BEEF-vdW predicts that Ge-site As in BaMgAgGe₂ (I-4m2, tetragonal) (1 in 10) has an average DOS within approximately ±0.4 eV of the Fermi level of 0.270 states/eV per atom.

HSEsol predicts that RaF₂(110) (Fm-3m, cubic) (4.5 Å film) has a theoretical direct gap Eg,dir of 7.104 eV.

r2SCAN predicts that Ca4Ag2BiSbS8 (C2/m) has a harmonic average of the effective mass of holes over crystal directions of 0.584 mₑ.

WC gives Pt-site Hf in pyrite PtN₂ (1 in 8) a theoretical max. energy gap near EF of 0.576 eV and a theoretical HOMO-LUMO energy gap ΔEHL of 0.576 eV.

r2SCAN+D3(BJ)-ATM gives a 2D slab of ZrF₄ (Ccce, orthorhombic) (3 layers) a CBM depth below vacuum of 4.07 eV.

PET-OMat-S (machine-learned potential) predicts that Ti₂NiAl₃(10-10) (P6₃/mmc, hexagonal) (8.8 Å film) has a specific surface energy of 1.62 J/m^2.

HISS gives vanadium-site Ta in VRu₂Si (P4/mmm, tetragonal) (1 in 8) (remark: doubtful) a net spin magnetic moment per cell of 8.033 μB.

r2SCAN+rVV10 predicts that the (0001) surface of Cr2Mn (P-3m1) (12.2 Å film) (remark: doubtful) has a specific surface energy of 3.93 J/m^2.

r2SCAN predicts that Zr substituting for Sc (5-fold site) in Sc8Ru2Al (Cm) (1 in 24) has an average DOS within approximately ±0.4 eV of the Fermi level of 0.791 states/eV per atom.

LDA gives Cd substituting for Al (14-fold site) in LaCr4Al8 (C2/m) (1 in 16) (remark: doubtful) an average DOS within approximately ±0.4 eV of the Fermi level of 0.836 states/eV per atom, a spin polarization near the Fermi level of -0.40 %, a net spin magnetic moment per cell of 0.437 μB and a maximum site-projected spin moment of 0.906 μB.

r2SCAN+D3(BJ)-ATM gives SrSnO₃ (R-3c, rhombohedral) an average volume per atom of 13.2 Å³/atom. As measured, SrSnO3 (Pnma) has a volume of 13.07 Å³/atom (diffraction).

vdW-DF3-opt2 gives Mg₆Pd₂Cu(11-20) (P-3m1, trigonal) (9.1 Å film) (remark: doubtful) an average DOS within approximately ±0.2 eV of the Fermi level of 0.392 states/eV per atom.